Computed values

crystal & space group & theory & remark & result & experiment \\
\hline
Al2NbTi & R-3m & PET-OMat-S (machine-learned potential) & - & elastic constant C11 157.5 GPa; elastic constant C12 101.3 GPa; elastic constant C13 63.09 GPa; elastic constant C33 237.8 GPa; elastic constant C44 24.36 GPa & - \\
cuprite Cu2O & - & revPBE & - & elastic constant C11 111.6 GPa; elastic constant C12 100.6 GPa; elastic constant C44 -0.51 GPa & C11 = 126.1 GPa (cuprite, 293 K), C12 = 100.3 GPa (pulse-echo), C44 = 12.14 GPa (293 K, ultrasonic pulse echo) \\
D022 Pd3Ta & I4/mmm & EAM (force field) & - & elastic constant C11 204.4 GPa; elastic constant C12 249.9 GPa; elastic constant C13 171.7 GPa; elastic constant C33 217.4 GPa; elastic constant C44 53.71 GPa & - \\
Al2O2Se & I4/mmm & MACE-MPA-0 (machine-learned potential) & - & elastic constant C11 210.7 GPa; elastic constant C12 106.0 GPa; elastic constant C13 25.73 GPa; elastic constant C33 187.3 GPa; elastic constant C44 -24.79 GPa & - \\
Cu2LiO4Sc & P4/mmm & SevenNet-l3i5 (machine-learned potential) & - & elastic constant C11 332.7 GPa; elastic constant C12 192.2 GPa; elastic constant C13 16.96 GPa; elastic constant C33 150.3 GPa; elastic constant C44 -20.34 GPa & - \\
HgMnNi2 & Fm-3m & PET-OMat-S (machine-learned potential) & doubtful: the cell is unstable against strain in DFT & elastic constant C11 120.2 GPa; elastic constant C12 139.5 GPa; elastic constant C44 63.62 GPa & - \\
AgCuNiSn & F-43m & PET-OMat-S (machine-learned potential) & - & elastic constant C11 93.48 GPa; elastic constant C12 119.2 GPa; elastic constant C44 34.07 GPa & - \\
N2SSn2 & P63/mmc & PBEsol & doubtful: the cell is unstable against strain in DFT & elastic constant C11 157.7 GPa; elastic constant C12 166.9 GPa; elastic constant C13 92.07 GPa; elastic constant C33 206.4 GPa; elastic constant C44 -35.54 GPa & - \\
Pd2AgAu & Fm-3m & EAM (force field) & - & elastic constant C11 143.3 GPa; elastic constant C12 155.8 GPa; elastic constant C44 70.94 GPa & - \\
TiWPS & P-6m2 & PET-OMat-S (machine-learned potential) & - & elastic constant C11 148.1 GPa; elastic constant C12 174.3 GPa; elastic constant C13 100.9 GPa; elastic constant C33 198.9 GPa; elastic constant C44 64.75 GPa & - \\
HgPbSTe & R3m & PET-OMAD-S (machine-learned potential) & - & elastic constant C11 70.78 GPa; elastic constant C12 55.48 GPa; elastic constant C13 39.63 GPa; elastic constant C33 79.05 GPa; elastic constant C44 9.06 GPa & - \\
AlAuTe2 & P-3m1 & MACE-MPA-0 (machine-learned potential) & - & elastic constant C11 73.91 GPa; elastic constant C12 58.14 GPa; elastic constant C13 48.92 GPa; elastic constant C33 98.03 GPa; elastic constant C44 -13.29 GPa & - \\